We ran MACE-MPA-0 (machine-learned potential) on orthorhombic Al₃La₂O₉Y [Cmmm] (+2% biaxial strain in the (001) plane) and found that its cell volume per atom is 11 Å^3/atom.

When tetragonal BiMg₂Rb₂Sb [P4mm] (-1% uniaxial strain along [001]) is calculated with GGA-PBE, the softest optical mode frequency at q = 0 (negative if unstable) is 55.55 1/cm.

We ran vdW-DF on WMoS4 [P-6m2] (-2.4% biaxial strain in the (0001) plane) and found that its cell volume per atom is 19 Å^3/atom.

When tetragonal FeSe [P4/nmm] is calculated with rev-vdW-DF2 (remark: not the ground state; doubtful), the cell volume per atom is 18 Å^3/atom. Measurements on it find a volume of 19.66 Å³/atom (295 K, diffraction).

When WSiC2 [Pm] (+1% uniaxial strain along [010]) is calculated with r2SCAN meta-GGA, the density of states within about 0.4 eV of the Fermi energy is 0.316 states/eV per atom, the energy difference ΔE with respect to the unstrained lattice is 1.112 meV per atom and the σ (uniaxial, tension positive) is 3.244 GPa.

When cubic Cd₃Se₄Zn [P4̄3m] is calculated with SevenNet-0 (machine-learned potential), the cell volume per atom is 28 Å^3/atom.

When tetragonal O₆Pb₂TiZr [P4mm] (+2.4% biaxial strain in the (001) plane, other dimensions held) is calculated with HSE06 hybrid DFT, the theoretical electronic band gap is 3.0 eV.

When a two-dimensional crystal of CdO₄Sn₃ (-1% uniaxial strain in its plane, at right angles to a shortest lattice vector) is calculated with GGA-PBEsol, the theoretical electronic band gap is 1.7 eV.

When cubic Al₄PSb₃ [P4̄3m] (+1% uniaxial strain along [111]) is calculated with HSE06@PBE, the theoretical E_g (direct) is 1.510 eV.

When 1T-HfS₂ [P3̄m1] is calculated with rev-vdW-DF2 (remark: without LO-TO splitting), the highest phonon wavenumber at q = 0 (without LO–TO splitting) is 327 1/cm. Measurements on it find a highest zone-centre phonon of 338 cm⁻¹ (Raman at room temperature).

When orthorhombic C₃Si₂Sn₃ [Amm2] is calculated with PET-OMAD-S (machine-learned potential), the cell volume per atom is 18 Å^3/atom.

When Sc3InAlN5 [I4mm] (+2% biaxial strain in the (110) plane) is calculated with GGA-PBEsol, the cell volume per atom is 11 Å^3/atom.